{"formula": "intermetallic MgPt2In", "sg": "P4/mmm, #123", "xc": "r²SCAN+SOC", "D(E) averaged from about 0.4 eV below to about 0.4 eV above EF [states/eV per atom]": 0.272}
{"formula": "Ga4GeSb2Te(100) surface", "sg": "I-42m, #121", "case": "slab thickness = 9.0 Å", "xc": "HISS", "ionisation energy [eV]": 4.67}
{"formula": "intermetallic Au3Cu13", "sg": "Amm2, #38", "xc": "DFT-LDA", "D(E) averaged from about 0.4 eV below to about 0.4 eV above EF [states/eV per atom]": 0.267}
{"formula": "chalcopyrite ZnSiAs2", "sg": "I-42d", "case": "Mg substituting for Zn, 1 in 10", "xc": "DD-RSH-CAM+SOC", "calculated maximum gap around the Fermi energy [eV]": 1.699, "calculated energy of the lowest unoccupied state relative to the highest occupied state [eV]": 1.699, "experimental value": "undoped ZnSiAs2 (I-42d): band gap = 1.7 eV"}
{"formula": "tantalum niobium tungsten sulfide (TaNb2WS8)", "sg": "Imm2, #44", "case": "neutral missing S atom (V_S) (site 1 of 4), supercell size: 24 atoms", "xc": "HSE06+D3(BJ)", "remark": "doubtful: the cells may differ in a second way, such as a distortion that only some of them made, so their differences needn't come from the stated change", "D(E) averaged from about 0.4 eV below to about 0.4 eV above EF [states/eV per atom]": 0.337}
{"formula": "Au5Ag", "sg": "P4/mmm", "case": "neutral C interstitial, 24-atom cell, Ag-rich", "xc": "r²SCAN+SOC", "remark": "doubtful: it includes the strain energy of another functional's geometry", "ΔEf [eV]": 4.32}
{"formula": "intermetallic V3Al", "sg": "Pm-3n, #223", "xc": "OFR2", "D(E) averaged from about 0.4 eV below to about 0.4 eV above EF [states/eV per atom]": 1.378, "DOS spin polarization near EF [%]": -7.13, "highest spin moment of any atom [μ_B]": 0.368}
{"formula": "fluorite-type neptunium dihydride", "case": "Np-site Ti (Ti_Np), 1 of 8 replaced", "xc": "r2SCAN meta-GGA", "remark": "not the ground state; doubtful: the cells may be in different spin or electronic states, so their differences needn't come from the stated change", "ΔE_sub [eV]": -0.53}